First-principles data

monoclinic Ta2W3C2N3 (space group Pm) by LDA => V/N 10.2 Å3/atom
rhombohedral scandium gallium aluminum oxide ScGaAl2O6 (space group R32), R32 chemical order, 25% hetero-pairs by PBEsol => density 4.572 g/cm^3, mean nearest-neighbour distance 1.923 angstrom, lattice parameter along the a axis 4.984 angstrom, c lattice constant 26.81 angstrom
hexagonal close-packed magnesium, -2.4% (11-20) biaxial strain by EAM (force field) => wavenumber of the lowest-lying optical phonon at the Brillouin zone centre (negative if imaginary) 112.7 1/cm
SrMg2Bi2 (space group P-3m1), on the lattice of CaMg2Bi2 by r2SCAN => elastic stiffness constant C33 78.18 GPa, elastic stiffness constant C44 32.69 GPa, Poisson's ratio (Voigt–Reuss–Hill average) 0.249, vL (polycrystal) 3.761 km/s, vt (polycrystal) 2.175 km/s, Debye temperature ΘD from the average sound velocity 231.2 K
cubic copper strontium hydride CuSrH3 (space group Pm-3m) by PET-OMat-S (machine-learned potential) => VRH shear modulus G 40.83 GPa, VRH Young's modulus 101.5 GPa, elastic stiffness constant C11 107.9 GPa, elastic stiffness constant C12 44.83 GPa, elastic stiffness constant C44 48.56 GPa, Poisson's ratio (Voigt–Reuss–Hill average) 0.243
orthorhombic Pb3S2Se (space group Cmmm) by PET-OMAD-S (machine-learned potential) => Debye temperature ΘD from the average sound velocity 194.2 K
orthorhombic ordered LaNiGa1.5Al0.5 (space group Amm2), +1.5% (010) biaxial strain by r²SCAN+rVV10 => density of states within about 0.2 eV of the Fermi energy 0.632 states/eV per atom, E(ε) − E(0) 5.002 meV atom⁻¹, avg. in-plane stress (+ = tension) 2.753 GPa
PdNi2 (space group P63/mmc) by EAM (force field) => wavenumber of the lowest-lying optical phonon at the Brillouin zone centre (negative if imaginary) -79.65 1/cm
monoclinic indium monotelluride (space group C2/m) by PW91 (remark: doubtful: it includes the strain energy of another functional's geometry) => total energy with respect to the R3m structure 52.20 meV atom⁻¹
HfZrTi2O8 (space group Amm2) by LDA (remark: doubtful) => electron effective mass 0.98 m_e
cubic ordered Sn0.5Si0.5O2 (space group F-43m), fixed GeSiO4 cell by PBE (remark: doubtful) => mean nearest-neighbour distance 1.583 angstrom
monoclinic ordered Ga0.125Al0.875P (space group Pm), under uniaxial strain of -2% in the [010] direction by r2SCAN => electron effective mass 0.33 m_e
orthorhombic intermetallic AuLiAl4 (space group Cccm) by PBEsol => formation energy per atom -0.19 eV per atom
rhombohedral V2CSi (space group R-3m), under biaxial strain of +2.25% in the (0001) plane, other dimensions fixed by PBEsol => mean nearest-neighbour distance 2.183 angstrom, minimum first-shell distance around Si 2.681 angstrom, longest center-to-vertex distance in the Si coordination polyhedron 2.936 angstrom
tetragonal ordered Na0.5Li0.5Cl (space group P4/mmm) by WC => compression modulus 29 GPa
tetrataenite (FeNi), under biaxial strain of +2% in the (001) plane, other dimensions fixed by LDA => density of states within about 0.2 eV of the Fermi energy 0.666 states/eV per atom, average Fermi velocity 4.418 10⁵ m/s, spin polarization near EF -33.24 %, largest atomic spin magnetic moment 2.525 Bohr magnetons, E(ε) − E(0) 11.19 meV atom⁻¹, avg. in-plane stress (+ = tension) 9.075 GPa; vs expt.: unstrained FeNi (alloy, Fm-3m): ordered moment = 2.6 μB (for Fe, neutron diffuse scattering)